First-principles data

When Ge₂CO₆ [C222, orthorhombic] is calculated with PBEsol+D3 (remark: doubtful: it includes the strain energy of another functional's geometry), the E_form is -1.18 eV per atom. We ran PET-MAD-S 1.6 (machine-learned potential) on CdAg4Sb2 [R-3m] and found that its elastic constant C11 is 81.74 GPa, its elastic constant C12 is 87.41 GPa, its elastic constant C13 is 43.55 GPa, its elastic constant C33 is 64.12 GPa and its elastic constant C44 is 2.73 GPa. We ran vdW-DF2 on In₅Cl₉ [R3̄c, rhombohedral] (at 3 GPa) and found that its CBM effective mass is 0.59 m_0. We ran MACE-MPA-0 (machine-learned potential) on In₂SbAs [P4̄m2, tetragonal] (+3% uniaxial strain along [001], other dimensions held) (remark: without LO-TO splitting) and found that its highest optical phonon frequency at Γ is 188 cm^-1. We ran HSE06@PBE on Cd₂SSe [Pm, monoclinic] (-0.5% uniaxial strain along [100]) and found that its calculated VBM–CBM gap is 1.63 eV. We ran PET-OMat-S (machine-learned potential) on GaAl₂AsSb₂ [Pm, monoclinic] (+0.75% shear strain between [010] and [100]) and found that its strain energy is 0.216 meV/atom and its stress in shear is 0.312 GPa. We ran DFT-PBEsol on rutile VO₂ and found that its net spin moment is 0.33 μ_B/atom. In the lab, ZnS (P63mc) shows a volume of 19.81 Å³/atom (4-layer polytype, diffraction). We ran Stillinger-Weber (force field) on 4H-ZnS [P63mc] and found that its volume is 19.7 Å^3/atom. We ran EAM (force field) on WMo2 [Fmmm] (+1.5% biaxial strain in the (001) plane, other dimensions held) and found that its strain energy is 13.83 meV/atom and its mean in-plane stress (negative in compression) is 9.019 GPa. We ran RPBE on Rh₅B₄ [P6₃/mmc, hexagonal] and found that its density of states within about 0.4 eV of the Fermi energy is 0.324 states/eV per atom. In the lab, CoSnF6 (R-3) shows a volume of 13.65 Å³/atom (diffraction). When CoSnF₆ [Fm3̄m, cubic] is calculated with r2SCAN+rVV10, the volume is 15.7 Å^3/atom. When Al₃PAs₂ [Imm2, orthorhombic] is calculated with DFT-PBE, the hole effective mass m_h* harmonically averaged over directions is 0.267 m_0. We ran DFT-PBEsol on BiScO₃ [Pnma, orthorhombic] (-3% uniaxial strain along [100]) and found that its CBM effective mass is 0.60 m_0. We ran DFT-PBE on TaTi₃O₈ [C222, orthorhombic] and found that its E_form is -2.98 eV per atom. As measured, CdSnO3 (Pnma) has an optical gap of 3.0 eV (at an unstated temperature). We ran PBE0@PBE on CdSnO₃ [R32, rhombohedral] and found that its calculated VBM–CBM gap is 2.75 eV. When NiBr₂ [R3̄m, rhombohedral] is calculated with vdW-DF-C09 (remark: without LO-TO splitting), the highest optical phonon frequency at Γ is 210 cm^-1. When KMnFeF₆ [C2/c, monoclinic] is calculated with PBE+U, the volume is 16.8 Å^3/atom. When ScGaAlN₃ [I4mm, tetragonal] is calculated with GW (G0W0 from PBE), the calculated VBM–CBM gap is 1.94 eV. In experiments on Mo0.5W0.5Se2 (monolayer, P63/mmc), the optical gap is 1.63 eV (monolayer, 12 K, photoluminescence). We ran GFN1-xTB (tight binding) on WMoSe4 [P-6m2] (+3% biaxial strain in the (0001) plane) and found that its calculated VBM–CBM gap is 0.63 eV. When SbVSe₄ [P6̄m2, hexagonal] (+2% biaxial strain in the (0001) plane) is calculated with rSCAN, the density of states within about 0.2 eV of the Fermi energy is 0.442 states/eV per atom, the spin polarization near E_F is 19.44 % and the max. atomic spin moment m_s is 1.259 μB. We ran DFT-r2SCAN on Zr₂TiGeO₈ [Cm, monoclinic] (+3% biaxial strain in the (100) plane) and found that its volume is 13.6 Å^3/atom. We ran DFT-PBEsol on TiAs [P63/mmc] and found that its E_form is -0.98 eV per atom. In the lab, CoPd (phase not stated) shows an ordered moment of 2 μB (for Co, neutron diffraction). We ran DFT-PBEsol on CoPd [Pmmn, orthorhombic] and found that its density of states within about 0.2 eV of the Fermi energy is 1.110 states/eV per atom, its spin polarization near E_F is -75.67 % and its max. atomic spin moment m_s is 1.839 μB. We ran rev-vdW-DF2 on TiSiCSn [Pmm2, orthorhombic] and found that its calculated VBM–CBM gap is 0.00 eV. We ran DFT-r2SCAN on CsCl-type PdIn and found that its density of states within about 0.2 eV of the Fermi energy is 0.318 states/eV per atom and its mean Fermi speed is 11.41 10⁵ m/s. We ran GFN1-xTB (tight binding) on In₃GaN₄ [Pm, monoclinic] (+2% biaxial strain in the (001) plane) and found that its strain energy is 5.530 meV/atom and its mean in-plane stress (negative in compression) is 2.699 GPa. Measurements on unstrained CuO (C2/c) find a volume of 10.13 Å³/atom (diffraction). When CuO [P42/mmc] (+2% uniaxial strain along [100]) is calculated with PET-OMat-S (machine-learned potential), the volume is 11.2 Å^3/atom. When PdPt3SiGe3 [Pm] (-1.5% biaxial strain in the (001) plane) is calculated with MS2, the calculated VBM–CBM gap is 0.00 eV. As measured, unstrained ZrO2 (monoclinic, P21/c) has a smallest direct gap of 5.3 eV (electron energy loss spectroscopy). When rutile-type ZrO₂ (+3.6% biaxial strain in the (001) plane) is calculated with DFT-HSE06, the calculated min. direct gap is 5.158 eV. We ran DFT-PBE on Sn5Si3 [P3m1] and found that its density of states within about 0.2 eV of the Fermi energy is 0.142 states/eV per atom. We ran PW91 on TiSi₂C₃ [P3m1, trigonal] and found that its CBM effective mass is 0.65 m_0. We ran DFT-PBEsol on ZrV6N7 [R-3] and found that its E_form is -1.24 eV per atom.